GGA-PBE gives Co2HfGe2 (Pbcm) a maximum atom-resolved spin moment of 0.000 Bohr magnetons.

Experiment gives CuO (C2/c) a Debye temperature of 390 K (calorimetric, low-temperature heat capacity). GGA-PBEsol predicts that copper oxide (CuO) (P6$_{3}$mc) has a Debye temperature Θ$_{D}$ from the average sound velocity of 276.2 K.